formula & system & method & calculated band gap [eV] & experimental value \\
\hline
1T-TiSe$_2$ & at 4 GPa, started as octahedral (1T) & HSE06+D3(BJ) & 0.00 & TiSe2 (1T, normal state (1x1x1), P-3m1) at ambient pressure: band gap 0.07 eV (300 K, earlier equilibrium experiments) \\